Crystal; Symmetry; Case; Functional; Result; experiment
KMoN2F4; No. 8; -; r2SCAN+U; "maximum local magnetic moment 0.65 μB; saturation magnetic polarisation Js 0.00 T; energy of the lowest non-ferromagnetic order relative to the ferromagnetic state -6 meV per magnetic atom"; -
Y2MgPtO6; No. 14; spin-paired calculation; r2SCAN+rVV10; "calculated density 7.19 g/cm³; E_coh 6.21 eV/atom"; -
BeAlThN3; No. 63; -; PBE; ΔHf -1.21 eV/atom; -
Li2Be3GeN4; No. 164; -; r2SCAN; V/N 8.5 Å^3/atom; -
Li4InSbO6; C2; -; r2SCAN; ΔHf -2.00 eV/atom; -
Ra2BiO3I; No. 148; -; r2SCAN+rVV10; net magnetic moment μ 0.00 μB per atom; -
ilmenite CdTiO3; -; -; vdW-DF-cx; calculated VBM–CBM gap 3.03 eV; CdTiO3 (R-3): band gap 4.0 eV (film, 151.04 nm, UV-Vis transmission)
K3LuBr6; R-3c; -; DD-r2SCANH with spin-orbit coupling; offset of the lowest direct gap above the band gap computed with DD-r²SCANH 0.02 eV; -
Sr2CoO2Br2; I4/mmm; -; r2SCAN+U+rVV10; "maximum local magnetic moment 2.48 μB; saturation magnetic polarisation Js 0.00 T; energy of the lowest non-ferromagnetic order relative to the ferromagnetic state -96 meV per magnetic atom"; -
Rb2NiPdF6; No. 139; -; r2SCAN+U; ΔHf -2.34 eV/atom; -
LiCuFe2F8; No. 2; -; r2SCAN+U; V/N 11.3 Å^3/atom; -
Ge4H9Br7; No. 1; -; r2SCAN+D4; ΔHf -0.27 eV/atom; -